DFT results

When Ni2PBr (P-6m2) (on the lattice of Cu2PBr) is calculated with rev-vdW-DF2, the nearest-neighbor distance averaged over all atoms is 2.292 Å and the mean first-shell distance ⟨R⟩ for the Ni site is 2.329 Å. When rock-salt caesium chloride (+1% biaxial strain in the (001) plane) is calculated with PET-OMAD-S (machine-learned potential), the volume per atom is 41.6 Å³ per atom. In experiments on unstrained CsCl (Fm-3m), the volume is 43.24 Å³/atom (diffraction). We ran PBEsol on Ta4MoC5 (C2/m) and found that its ρ is 13.50 g/cc, its nearest-neighbor distance averaged over all atoms is 2.182 Å, its a-axis lattice constant is 10.39 Å, its cell parameter along the b axis is 3.123 Å, its c-axis lattice parameter is 7.669 Å and its β angle of the conventional unit cell is 119.6 °. When α-cesium tin tribromide (+0.8% biaxial strain in the (001) plane) is calculated with PBEsol, the ρ is 4.162 g/cc, the nearest-neighbor distance averaged over all atoms is 3.140 Å, the distance from cesium to the closest atom in its first coordination shell is 4.101 Å, the longest Cs–neighbour distance in the first coordination sphere is 4.121 Å and the out-of-plane strain ε⊥ for the (001) orientation is -0.219 %. We ran SevenNet-0 (machine-learned potential) on InGa2As3 (Imm2) and found that its volume per atom is 25.6 Å³ per atom. We ran PBEsol on ordered Sn2.25Ge0.75O4 (C222) and found that its calculated minimum direct energy gap is 1.390 eV. We ran PBE on cubic potassium hexabromostannate(IV) (Fm-3m) (remark: doubtful) and found that its directionally averaged hole effective mass (harmonic mean) is 1.237 m_e. We ran PBE on TaWN2 (P3m1) (on the lattice of TaNbN2) and found that its nearest-neighbor distance averaged over all atoms is 1.982 Å and its ⟨d⟩ from the W site to its 4 NNs is 2.070 Å. We ran r2SCAN on SrMn2O4 (Pnma) and found that its magnetic moment per atom is 1.14 μB per atom. When ordered Hf0.5Ti0.5Te2 (P-4m2) is calculated with PBEsol (remark: doubtful), the DOS within ~0.2 eV of EF is 0.354 states/eV per atom. We ran MACE-MPA-0+D3(BJ) (machine-learned potential) on ordered Sc0.6Ga0.2Al0.2N (I4mm) (+0.75% biaxial strain in the (001) plane) and found that its volume per atom is 10.6 Å³ per atom. We ran PBEsol on Mo4HgPb (C2/m) (at 12 GPa) and found that its volume per atom is 16.3 Å³ per atom. When Sr2SiN2Cl2 (C2/m) is calculated with r2SCAN+rVV10, the polycrystalline transverse sound velocity is 2.300 km s⁻¹ and the Debye temperature derived from elastic moduli is 272.5 K. We ran r2SCAN on NaLaHf2O6 (P4/mmm) (remark: doubtful: it includes the strain energy of another functional's geometry) and found that its formation enthalpy is -3.48 eV per atom. We ran PBEsol on RbLaCuO3 (Imm2) (at 8 GPa) and found that its a-axis lattice constant is 3.538 Å, its cell parameter along the b axis is 3.950 Å, its c-axis lattice parameter is 12.18 Å, its ρ is 6.553 g/cc, its nearest-neighbor distance averaged over all atoms is 2.078 Å and its distance from lanthanum to the closest atom in its first coordination shell is 2.210 Å. When ScBN2 (R3m) (on the lattice of InBN2) is calculated with r2SCAN, the nearest-neighbor distance averaged over all atoms is 1.723 Å and the ⟨d⟩ from the Sc site to its 4 NNs is 2.045 Å. When Cd2As3I (C2/c) is calculated with PBE, the electron band mass is 0.26 m_e. We ran PBE on InScZnO4 (R3m) (-1.6% biaxial strain in the (11-20) plane) and found that its electron band mass is 0.27 m_e. We ran r2SCAN+D3(BJ) on a two-dimensional crystal of bismuth(III) telluride (Bi2Te3) and found that its calculated minimum direct energy gap is 1.438 eV. We ran PBE on rock-salt SrTe (Fm-3m) (+0.8% biaxial strain in the (001) plane) (remark: doubtful) and found that its electron band mass is 0.32 m_e. We ran WC on SnHf3Se8 (P-4) and found that its electron band mass is 0.57 m_e. We ran HSE06@PBE on a sheet of HfSTe and found that its calculated bandgap is 0.66 eV. We ran LDA on rutile titania (P42/mnm) (+1.2% biaxial strain in the (001) plane) and found that its volume per atom is 10.3 Å³ per atom. In experiments on unstrained TiO2 (P42/mnm), the volume is 10.39 Å³/atom (300 K, diffraction). When PtNi3GeSi3 (Pm) (+2.4% biaxial strain in the (010) plane, other dimensions held) is calculated with PBEsol, the calculated bandgap is 0.00 eV.